DFT results

Compound & Symmetry & System & Method & Remark & Result & experiment \\
\hline
GeSiO4 & Cmmm & - & DFT-PBE & - & lowest q = 0 optical phonon frequency ν_opt (minus sign if imaginary) 184.9 cm⁻¹; orientationally averaged electronic relative permittivity εr,∞ 3.942 & - \\
HfZrO4 & Pc & - & DFT-PBEsol & - & calculated direct band gap 3.805 eV & - \\
hafnium monosilicide (HfSi) & Cmmm & - & PET-OMat-S (machine-learned potential) & doubtful: it relaxed to a cell whose proportions differ from the given one's by over 8% & average volume per atom 17.8 A^3/atom & HfSi (Pnma): volume = 16.97 Å³/atom (diffraction) \\
MoWN2 & P-6m2 & P-6m2 atomic arrangement with 6% mixed pairs & DFT-PBEsol & - & electronic density of states near the Fermi level (within about 0.4 eV) 0.458 states/eV per atom; E_rel (reference: P-6m2 ordering, 12% unlike pairs) 1.757 meV/atom & - \\